Simulation summary

| Compound | Symmetry | System | Theory | Remark | Result | experiment |
|---|---|---|---|---|---|---|
| CSi7 | Amm2, #38 | - | PBEsol | - | transverse acoustic velocity vT in polycrystalline form 4.982 km/s; θD from elastic constants 636.5 K | - |
| kotulskite (PdTe) | P63/mmc, #194 | - | WC | without LO-TO splitting | highest Γ-point phonon frequency 184 cm⁻¹ | - |
| ordered Sn0.625Si0.375 | P-43m, #215 | - | MACE-MPA-0 (machine-learned potential) | - | arithmetic mean of the Voigt and Reuss shear moduli 19.82 GPa; aggregate Young's modulus Y (VRH) 53.48 GPa; C11 78.23 GPa; C12 49.46 GPa; C44 24.57 GPa; Poisson's ratio νH in the Hill approximation 0.349 | - |
| Ge2SnN4 | Cc | - | PET-OMat-S (machine-learned potential) | - | average volume per atom 12.9 Å³ per atom | - |
| ordered CdS0.8Se0.2 | C2/m, #12 | - | PBE | - | D_calc 5.972 g cm⁻³; mean distance to the closest neighbouring atom 2.718 Å; lattice parameter a 13.02 Å; b 3.923 Å; lattice constant c 9.623 Å; β (conventional cell) 119.5 ° | - |
| ordered FeSn0.25Ge1.75 | Amm2, #38 | - | LDA | doubtful: it includes the strain energy of another functional's geometry | ΔEf -0.04 eV per atom | - |
| YCd | Pm-3m | - | PBEsol | - | average volume per atom 25.1 Å³ per atom | volume 25.72 Å³/atom (diffraction) |
| Co2HfPt2 | I4/mmm, #139 | - | PET-OMat-S (machine-learned potential) | - | average volume per atom 15.7 Å³ per atom | - |
| SnGe3SSe3 | Pm | +3% uniaxial strain along [001] | GLLB-SC | - | orientationally averaged effective hole mass (harmonic average) 0.315 m0 | - |
| hcp Li | - | (11-20) biaxial strain, ε = +3.6% | PBE+D3 | - | density of electronic states g(E) within roughly 0.2 eV on either side of the Fermi level 0.482 states/eV per atom; mean magnitude of the group velocity on the Fermi surface 7.950 10⁵ m/s; strain energy 3.868 meV/atom; average in-plane stress (tensile positive) 0.885 GPa | - |
| BiInSe3 | - | free-standing 2D crystal, in-plane εxx = εyy = +3% | PBE+rVV10L | - | strain energy 13.45 meV/atom; average in-plane stress (tensile positive) 2.373 N/m | - |
| chalcopyrite CuGaSe2 | - | (001) biaxial strain, ε = +2% | PBE | - | strain energy 4.085 meV/atom; average in-plane stress (tensile positive) 1.440 GPa | - |
| InGaAlN3 | P3m1, #156 | - | PBE | - | average volume per atom 12.8 Å³ per atom | - |
| BaAlSiH | P3m1, #156 | biaxially strained by +1% in the (0001) plane, cell otherwise fixed | HSE06@PBE | - | calculated band gap Eg 1.09 eV | - |
| SrHfO3 | P4/mbm, #127 | (110) biaxial strain, ε = -3% | PBEsol | doubtful | strain energy 32.93 meV/atom | - |
| R8 Si | R-3 | - | GFN1-xTB (tight binding) | - | average volume per atom 19.9 Å³ per atom | Si (Fd-3m): volume 20.02 Å³/atom (298 K, diffraction) |
| YZnTlC2 | P-4m2, #115 | lattice parameters set to ScZnTlC2 values | r2SCAN | doubtful | density of electronic states g(E) within roughly 0.2 eV on either side of the Fermi level 0.217 states/eV per atom | - |
| marcasite-type RuAs2 | - | +1.5% [010] uniaxial strain, lateral dimensions fixed | PBE | - | orientationally averaged effective hole mass (harmonic average) 0.284 m0; strain energy 4.237 meV/atom; uniaxial normal stress (compression negative) 5.126 GPa | - |
| Co5Cu3 | Fmm2 | - | LDA | - | calculated band gap Eg 0.00 eV | - |
| AuScTe2 | P4/mmm | - | PET-MAD-S 1.6 (machine-learned potential) | - | ΔEf -0.48 eV per atom | - |
| FeNi3B4 | Cm | - | SevenNet-0 (machine-learned potential) | - | softest optical mode frequency at q = 0 (negative if unstable) 105.4 cm⁻¹ | - |
| Sc2CoFeO6 | R3, #146 | - | PBE | - | ΔEf -2.24 eV per atom | - |
| ScY2AlO6 | R3, #146 | - | MACE-MPA-0 (machine-learned potential) | - | average volume per atom 12.4 Å³ per atom | - |
| Mn6AuGaC2 | P4/mmm | +1% biaxial strain in the (100) plane | PBE | - | lattice constant c 7.841 Å; D_calc 8.566 g cm⁻³; mean distance to the closest neighbouring atom 2.108 Å; distance from carbon to the closest atom in its first coordination shell 1.945 Å; maximum first-shell bond length around carbon 1.983 Å; lattice strain perpendicular to the (100) planes -0.946 % | - |
| PdNi3Ge2Si2 | Pm, #6 | pressurized to 7.5 GPa | PBEsol | - | maximum first-shell bond length around palladium 2.941 Å; relative volume variation -4.071 % | - |
| TiSi2O6 | C222 | P2 order with 33% unlike pairs | PBE+U | - | average volume per atom 16.0 Å³ per atom | - |
| NiAs-type CrSe | P63/mmc | +5.4% shear strain between [1-100] and [0001] | LAK | not the ground state | magnetic moment per atom 2.00 μB/atom | - |
| ordered Mg0.5Zn0.5O | P-4m2, #115 | +5.4% shear, axes [110] and [001] | rigid-ion Morse (force field) | - | strain energy 6.799 meV/atom; σ_shear 3.421 GPa | - |
| In6P5As | Pmm2 | - | GFN1-xTB (tight binding) | - | average volume per atom 26.8 Å³ per atom | - |
| TiSiC2 | Cm | at 4 GPa | HSEsol | - | calculated band gap Eg 1.64 eV | - |
| ordered Cu3Ta0.5Nb0.5S4 | P-42m, #111 | - | PET-OMAD-S (machine-learned potential) | - | bulk modulus 42 GPa | - |
| LuOCl | P4/nmm | - | r2SCAN | doubtful: it relaxed to a cell whose proportions differ from the given one's by over 8% | calculated band gap Eg 5.11 eV | - |